DFT results

At the revPBE level, Ni (Fm-3m) shows a polycrystalline shear modulus G of 91.5 GPa, a Young's modulus (isotropic average) of 236 GPa, a Poisson coefficient ν in the isotropic approximation of 0.287, a C11 of 261 GPa, a C12 of 146 GPa and a C13 of 146 GPa. As measured, it has a shear modulus of 80 GPa, a Young's modulus of 206 GPa (293 K), a Poisson's ratio of 0.3 (fcc), a C11 of 246.5 GPa (cubic, single crystal, 298 K) and a C12 of 150 GPa (fcc, single crystal, 300 K).
At the r2SCAN+D3 level, BaEr2ZnO5 (Pnma) shows an optical dielectric constant of 4.20.
According to AM05, rhombohedral Sb2Te3 (R-3m) has an atomic volume of 33.6 Å3/atom. Experiment gives it a volume of 31.24 Å³/atom (diffraction).
At the MS2 level, NaCl-type LaS shows a unit-cell parameter a of 5.852 angstrom. When it is measured, a = 5.86 Å (NaCl type).
According to HSE06 hybrid DFT, Ba₂ZrS₄ (#139) (cell and ions relaxed in r2SCAN+rVV10) has a calculated band-gap energy of 1.36 eV.
At the RPBE level, perovskite GdMnO₃ shows an atomic volume of 12.3 Å3/atom. Experimentally, GdMnO3 (Pnma) has a volume of 11.59 Å³/atom (diffraction).
According to revTPSS, Y₅Si₃ (#193) has an E_f of -0.81 eV/atom.
According to vdW-DF3-opt2, hexagonal Laves phase YOs₂ has an E_f of -0.32 eV/atom. In the lab, it shows a formation enthalpy of -74.4 kJ/mol (powder, direct synthesis calorimetry at 1473 K).
According to r2SCAN+D4, Ba₂CoWO₆ (#225) has an E_f of -2.66 eV/atom.
According to HSE06 hybrid DFT, LaSbS₂Br₂ (#14) has a unit-cell parameter a of 8.741 angstrom, a lattice constant b of 9.300 angstrom, a cell parameter along the c axis of 18.583 angstrom and a crystallographic angle β of 103.20 °.
At the PBE0 level, Na2O (Fm-3m) shows an E_f of -1.21 eV/atom. Measurements on Na2O (Fm-3m) find a formation enthalpy of -414.22 kJ/mol (298.15 K).
At the rVV10 level, antiferroelectric orthorhombic PbHfO₃ shows an E_f of -2.73 eV/atom.
According to HSE06 hybrid DFT, CsCl-type RuGa has a net magnetization of 0.12 μB per atom.
According to HSE06+D3, inverse spinel MgFe₂O₄ (#74) (remark: D3 may have made this false) has an E_f of -2.15 eV/atom. Measurements on MgFe2O4 (Fd-3m) find a formation enthalpy of -349.9 kcal/mol (298 K).
According to SCAN, ferroelectric NaNO₂ (remark: without LO-TO splitting) has a highest phonon wavenumber at q = 0 (without LO–TO splitting) of 1362 cm^-1. When it is measured, the highest zone-centre phonon is 1320 cm⁻¹ (ferroelectric, 298 K, A1 internal mode nu1, only TO modes listed).
At the r2SCAN+rVV10 level, EuIrGe₃ (#107) shows a cohesive energy of 5.09 eV/atom.